DFT results

hexagonal Au3KS2 (space group P63/mmc) by HSEsol → enthalpy of formation -0.39 eV/atom
orthorhombic RbF (space group Amm2) by r2SCAN+rVV10 → enthalpy of formation -2.88 eV/atom [expt.: RbF (B1, Fm-3m): formation enthalpy -557.7 kJ/mol (298.15 K)]
dyscrasite (Ag3Sb) (space group Pmm2) by PBE → enthalpy of formation 0.08 eV/atom [expt.: formation enthalpy 0.841 kJ/mol (298.15 K, solid-state galvanic cell)]
TlF (space group Pbcm) by PBE → enthalpy of formation -1.73 eV/atom [expt.: formation enthalpy -327 kJ/mol (orthorhombic, 298 K)]
orthorhombic WTaNaO6 (space group Imma) by r2SCAN → enthalpy of formation -2.60 eV/atom
orthorhombic WOsLiO6 (space group Pbcn) by r2SCAN+rVV10 → enthalpy of formation -1.83 eV/atom
trigonal Cr2Mn3S6 (space group P-3m1) by r2SCAN → enthalpy of formation -1.01 eV/atom
tetragonal Ga2ZnCo (space group P42/mnm) by PBE → enthalpy of formation -0.23 eV/atom